First-principles data

Task: estimate the GAM result for tetragonal NiPtAl2 (P4/mmm) (under uniaxial strain of -0.8% in the [001] direction) (remark: without LO-TO splitting).
Answer: highest phonon wavenumber at q = 0 (without LO–TO splitting) 351 cm⁻¹

Task: estimate the r2SCAN meta-GGA result for Cs3La3S3Te2Se (Cm) (remark: without LO-TO splitting).
Answer: highest phonon wavenumber at q = 0 (without LO–TO splitting) 210 cm⁻¹

Task: estimate the HSE06 hybrid DFT result for orthorhombic RhPdAg4 (Pmmm) (remark: without LO-TO splitting).
Answer: highest phonon wavenumber at q = 0 (without LO–TO splitting) 181 cm⁻¹

Task: estimate the SevenNet-l3i5 (machine-learned potential) result for orthorhombic WZrSi2 (Imm2) (remark: without LO-TO splitting).
Answer: highest phonon wavenumber at q = 0 (without LO–TO splitting) 398 cm⁻¹

In the lab, InAs (P63mc) shows a highest zone-centre phonon of 217.2 cm⁻¹ (nanostructure, 78 K, Raman scattering).
Q: What does r2SCAN meta-GGA give for wurtzite InAs (remark: without LO-TO splitting)?
A: The highest phonon wavenumber at q = 0 (without LO–TO splitting) is 212 cm⁻¹.

Q: What does r2SCAN meta-GGA give for tetragonal CsZnTlF4 (I4mm) (under uniaxial strain of +2% in the [001] direction) (remark: without LO-TO splitting)?
A: The highest phonon wavenumber at q = 0 (without LO–TO splitting) is 393 cm⁻¹.

Task: estimate the MACE-MPA-0 (machine-learned potential) result for tetragonal Na2MgSiTe4 (I-42m) (remark: without LO-TO splitting).
Answer: highest phonon wavenumber at q = 0 (without LO–TO splitting) 318 cm⁻¹

Q: What does HSE06 hybrid DFT give for orthorhombic Ta2Al3Si (Fmmm) (remark: without LO-TO splitting)?
A: The highest phonon wavenumber at q = 0 (without LO–TO splitting) is 430 cm⁻¹.